Calculated properties

* zinc-blende Si0.5Ge0.5 [F-43m]: MACE-MPA-0 (machine-learned potential) modulus of rigidity (Hill average) 42.90 GPa, Hill Young's modulus EH 108.1 GPa, C11 115.4 GPa, C12 55.10 GPa, C44 54.33 GPa, Poisson's ratio (Voigt–Reuss–Hill average) 0.260
* TaMoSeTe3, 2D form, +0.5% uniaxial strain in its plane, at right angles to a shortest lattice vector: rev-vdW-DF2 (remark: doubtful) work function Φ 5.0 eV
* RuCoNiSi6 [P3m1]: GGA-PBE atomic volume 14 Å³ per atom
* Nd2V2O7 [Fd-3m], +3% biaxial strain in the (001) plane: PET-OMat-S (machine-learned potential) energy difference ΔE with respect to the unstrained lattice 20.61 meV/atom, mean biaxial stress (tension positive) 8.509 GPa
* TiSiO4 (titanium orthosilicate) [Cmmm], +0.8% biaxial strain in the (001) plane: GGA-PBE atomic volume 9 Å³ per atom
* Ru2NiSi6 [Immm]: SevenNet-l3i5 (machine-learned potential) atomic volume 14 Å³ per atom
* CuAu-type In0.5Ga0.5As: SevenNet-0 (machine-learned potential) lowest zone-centre optic mode frequency (negative when imaginary) 69.01 cm^-1
* ScGaAl2O6 [R3]: SevenNet-0 (machine-learned potential) atomic volume 10 Å³ per atom
* RhCo2 [C2/m]: GGA-PBE average distance from the Rh site to its 12 nearest neighbors 2.601 Å
* In5GaAlN7 [R3m]: GGA-PBE modulus of rigidity (Hill average) 59.20 GPa, Hill Young's modulus EH 154.7 GPa, C11 224.1 GPa, C12 90.25 GPa, C13 75.75 GPa, C33 272.8 GPa
* Li2GdIn [Fm-3m]: GGA-PBE ρ_calc 5.734 g/cm³, average nearest-neighbor distance ⟨dNN⟩ 2.996 Å, lattice parameter a 6.919 Å, average distance from the Gd site to its 8 nearest neighbors 2.996 Å
* CsCl-type lithium auride: r2SCAN meta-GGA atomic volume 15 Å³ per atom
* Ni4SiGe3 [I4mm]: MACE-MPA-0 (machine-learned potential) modulus of rigidity (Hill average) 42.84 GPa, Hill Young's modulus EH 116.7 GPa, C11 217.7 GPa, C12 72.07 GPa, C13 98.31 GPa, C33 336.8 GPa
* Sr3HfTi2O9 [P4/mmm], +0.5% biaxial strain in the (100) plane: r2SCAN meta-GGA c lattice constant 11.95 Å, ρ_calc 5.918 g/cm³, average nearest-neighbor distance ⟨dNN⟩ 2.132 Å, d_min(Hf–first shell) 1.992 Å, distance from hafnium to the furthest atom in its first coordination sphere 2.092 Å, lattice strain Δd/d0 of the (100) planes -0.262 %
* LaSi2TaO8 [I-4m2], at 7.5 GPa: PW91 calculated minimum vertical band gap 3.287 eV
* ordered Hf0.5Ti0.5O2 [C2/m], C2/m order with 25% unlike pairs: GGA-PBE calculated VBM–CBM gap 2.7 eV; vs observed: Hf0.5Ti0.5O2 (orthorhombic, Pbcn): optical gap = 3.42 eV (film, annealed, indirect allowed transition, XPS Hf:Ti 0.38:0.62, optical absorption)
* ZrWC2 [P-6m2], -1.2% biaxial strain in the (0001) plane: rev-vdW-DF2 N(E) within ~0.2 eV of EF 0.646 states/eV per atom, average electron speed at the Fermi level 3.184 10⁵ m/s, energy difference ΔE with respect to the unstrained lattice 6.308 meV/atom, mean biaxial stress (tension positive) -7.262 GPa
* hcp silver: RPBE N(E) within ~0.2 eV of EF 0.286 states/eV per atom, average electron speed at the Fermi level 13.18 10⁵ m/s, direction-averaged ωp 8.780 eV, Drude ħω_p (ab-plane component) 8.803 eV, ħω_p,c 8.734 eV, ⟨ρλ⟩ (orientational average) 8.948 10⁻¹⁶ Ω m²; vs observed: Ag (Fm-3m): plasma energy = 9.2 eV (Drude plasma energy), plasma energy = 9 eV (approximate, Drude plasma energy), plasma energy = 9.02 eV (Drude fit to optical data)
* YTlOSe [Pmm2], +1.6% biaxial strain in the (010) plane, other dimensions held: r2SCAN meta-GGA calculated VBM–CBM gap 0.9 eV
* Pd2Te2SeS [P3m1], P3m1 order with 12% unlike pairs: DFT-LDA formation enthalpy -0.4 eV/atom
* Fe2Co3Cu3 [P4mm], +1.2% biaxial strain in the (001) plane: DFT-LDA net spin moment 1.2 μB per atom
* orthorhombic germanium selenide, +1% biaxial strain in the (100) plane: rVV10 lattice parameter a 11.25 Å, cell length b 3.991 Å, c lattice constant 4.530 Å, ρ_calc 4.952 g/cm³, average nearest-neighbor distance ⟨dNN⟩ 2.612 Å, d_min(Ge–first shell) 2.612 Å; vs observed: GeSe (Pnma): a = 10.842, b = 3.839, c = 4.395 Å (295 K, powder XRD, on the paper's own axes); unstrained GeSe (orthorhombic, Pnma): density = 5.52 g/cm³
* TiSi2O6 [C2], -3.6% uniaxial strain along [010], other dimensions held: GGA-PBE average nearest-neighbor distance ⟨dNN⟩ 1.653 Å, d_min(Si–first shell) 1.631 Å, distance from silicon to the furthest atom in its first coordination sphere 1.636 Å
* PbAlGeH [P3m1], +3% uniaxial strain along [0001], other dimensions held: PBE+SOC N(E) within ~0.2 eV of EF 0.145 states/eV per atom
* InGaAlSb3 [Imm2], +1% biaxial strain in the (100) plane: GGA-PBEsol energy difference ΔE with respect to the unstrained lattice 1.847 meV/atom, mean biaxial stress (tension positive) 0.981 GPa
* Fe2Si3 [P-4c2]: GGA-PBEsol (remark: doubtful: the gap is so narrow that the bands may be inverted) electron effective mass 2.02 m0
* CrFeB4 [P-6m2]: TPSS (remark: doubtful: it includes the strain energy of another functional's geometry) formation enthalpy -0.2 eV/atom
* GaAlPSb [P3m1]: r2SCAN meta-GGA (remark: doubtful: it includes the strain energy of another functional's geometry) formation enthalpy -0.3 eV/atom
* InGa2AlSb4 [Cm]: MACE-MPA-0 (machine-learned potential) atomic volume 31 Å³ per atom
* Ni3Sn [Fm-3m]: GGA-PBE N(E) within ~0.2 eV of EF 0.755 states/eV per atom, average electron speed at the Fermi level 4.385 10⁵ m/s
* Cr3AgO6 [C2/m]: r2SCAN meta-GGA net spin moment 0.7 μB per atom
* cubic lead titanate [Pm-3m], started as Pmmm: MACE-MPA-0 (machine-learned potential) atomic volume 13 Å³ per atom; vs observed: PbTiO3 (P4mm): volume = 12.66 Å³/atom (90 K, diffraction)